Simulation summary

| Crystal | Symmetry | Case | Functional | Remark | Result | experimental value |
|---|---|---|---|---|---|---|
| AgInAsI | R3m, #160 | ε_biax = -4.5% in the (11-20) plane | LDA | - | lattice constant a 4.220 Å; length of lattice vector c 21.19 Å; density 6.202 g/cm^3; ⟨dNN⟩ 2.545 Å; shortest As–neighbor distance in the first coordination shell 2.454 Å; largest As–ligand distance in the first coordination shell 2.587 Å | - |
| Rb2KAlF6 | Fm-3m | - | PBEsol | - | average volume per atom 16.2 Å3/atom | - |
| In2GeSiO7 | Cm, #8 | - | LDA | - | effective mass of electrons 0.29 m0 | - |
| Cs4ZnCl6 | Im-3m | at 4.5 GPa | PBEsol | - | lattice constant a 8.900 Å; density 3.814 g/cm^3; ⟨dNN⟩ 2.737 Å; shortest Cs–neighbor distance in the first coordination shell 3.158 Å; largest Cs–ligand distance in the first coordination shell 3.158 Å; volume strain εV -19.99 % | - |
| Ga3PSb2 | Imm2, #44 | ε_biax = -2.4% in the (010) plane | WC | - | average volume per atom 24.8 Å3/atom | - |
| cubic TiO2 | Fm-3m, #225 | - | r²SCAN | - | formation energy per atom -3.10 eV per atom | TiO2 (phase not stated): formation enthalpy = -218 kcal/mol (298 K) |
| BaSrHf2O6 | P4/mmm | +1.6% uniaxial strain along [100], other dimensions held | CHGNet 0.3.0+D3(BJ) (machine-learned potential) | - | E(ε) − E(0) 3.448 meV per atom; σ_uniaxial (tensile > 0) 4.755 GPa | - |
| NiAs-type ScTe | P63/mmc, #194 | ε_biax = +1% in the (0001) plane | PBE | - | minimum optical phonon frequency ω_min at the Γ point (imaginary modes negative) 117.2 1/cm | - |
| niobium zirconium molybdenum oxide Nb2ZrMoO8 | Pmm2, #25 | - | PBE | - | maximum local spin moment 1.506 μ_B | - |
| wurtzite GaP | P63mc, #186 | +1.2% uniaxial strain parallel to [11-20] | vdW-DF-C09 | - | average volume per atom 20.8 Å3/atom | unstrained GaP (F-43m): volume = 20.24 Å³/atom (diffraction) |
| hexagonal CsCdBr3 | - | - | PBEsol | without LO-TO splitting | highest optical phonon frequency at Γ 181 1/cm | - |
| WIrO4 | Cmmm | -1.6% uniaxial strain along [010] | revTPSS | - | mean density of states in a window of roughly ±0.2 eV centred on EF 0.269 states/eV per atom | - |
| manganese platinum nitride Mn3PtN | R-3m, #166 | (10-10) plane strained biaxially by +3%, remaining dimensions unchanged | PBEsol | - | mean density of states in a window of roughly ±0.4 eV centred on EF 1.166 states/eV per atom; maximum local spin moment 2.598 μ_B; direction-averaged in-plane stress σip (positive for tension) 10.26 GPa | - |
| niobium oxide Nb2O5 | Pbam, #55 | ε_biax = -0.75% in the (010) plane | PET-OMat-S (machine-learned potential) | - | average volume per atom 18.1 Å3/atom | unstrained Nb2O5 (C2/c): volume = 11.91 Å³/atom (diffraction) |
| B2 HfCo | Pm-3m | - | PBE | - | bulk elastic modulus 148 GPa | - |
| titanium tin oxide Ti3SnO8 | C2/m, #12 | - | SevenNet-l3i5 (machine-learned potential) | - | average volume per atom 11.2 Å3/atom | - |
| Tl2SbBi | P4/mmm, #123 | +1% uniaxial strain parallel to [001] | r²SCAN | - | mean density of states in a window of roughly ±0.2 eV centred on EF 0.483 states/eV per atom; average vF 6.738 10⁵ m/s | - |
| WZ InAs | - | ε_biax = -3% in the (0001) plane | PBE | - | average volume per atom 28.4 Å3/atom | unstrained InAs (F-43m): volume = 27.79 Å³/atom (diffraction) |
| ordered Sn0.5Si0.5O2 | P2, #3 | - | SevenNet-l3i5+D3(BJ) (machine-learned potential) | - | minimum optical phonon frequency ω_min at the Γ point (imaginary modes negative) 38.68 1/cm | - |
| PtCu3Al8 | C222 | - | PBE | - | average volume per atom 15.4 Å3/atom | - |
| sodium niobium bismuth oxide Na2NbBiO6 | R-3, #148 | - | PBEsol | - | formation energy per atom -1.82 eV per atom | - |
| lanthanum yttrium copper antimonide LaYCu2Sb4 | P4mm, #99 | ε_biax = -2.4% in the (110) plane | PBEsol | - | lattice constant a 4.278 Å; length of lattice vector c 9.735 Å; density 7.854 g/cm^3; ⟨dNN⟩ 2.824 Å; shortest Cu–neighbor distance in the first coordination shell 2.617 Å; largest Cu–ligand distance in the first coordination shell 2.620 Å | - |
| rubidium potassium mercury oxide RbKHgO2 | I4mm, #107 | - | PBE0@PBE | - | computed direct band gap 4.292 eV | - |
| WNb3 | P4/mmm | +1.6% biaxial strain in the (100) plane, other dimensions held | r²SCAN | - | mean density of states in a window of roughly ±0.2 eV centred on EF 1.136 states/eV per atom; E(ε) − E(0) 11.35 meV per atom; direction-averaged in-plane stress σip (positive for tension) 6.367 GPa | - |
| SnSi5Ge6 | Pm, #6 | under uniaxial strain of +1.6% in the [100] direction, other dimensions fixed | HSE06@PBE | - | computed direct band gap 0.841 eV | - |
| sodium tantalum niobium oxide Na2TaNbO6 | P4/mmm, #123 | - | PBE | doubtful | harmonic mean of the directional hole effective masses 1.662 m0 | - |
| Si2CO6 | C2, #5 | under an applied pressure of 6 GPa | SevenNet-l3i5 (machine-learned potential) | - | average volume per atom 10.0 Å3/atom | - |
| indium gallium aluminum nitride InGaAlN3 | P3m1, #156 | - | LDA | - | average volume per atom 12.2 Å3/atom | - |
| In2Ga2As3F3 | R3 | - | PET-MAD-S 1.6 (machine-learned potential) | without LO-TO splitting | highest optical phonon frequency at Γ 290 1/cm | - |
| 1T-HfS2 | - | +1% uniaxial strain parallel to [11-20] | PET-OMat-S+D3(BJ) (machine-learned potential) | without LO-TO splitting | highest optical phonon frequency at Γ 333 1/cm | unstrained HfS2 (P-3m1): highest zone-centre phonon = 338 cm⁻¹ (Raman at room temperature) |
| ordered W0.25Mo0.75O3 | Pm, #6 | ε_biax = +1.5% in the (001) plane | PBE0 | - | computed energy gap 3.61 eV | - |
| molybdenum chromium silicide MoCrSi2 | P21, #4 | ε_biax = -1.6% in the (001) plane | r²SCAN | - | mean density of states in a window of roughly ±0.2 eV centred on EF 0.504 states/eV per atom; spin polarization near EF 21.05 % | - |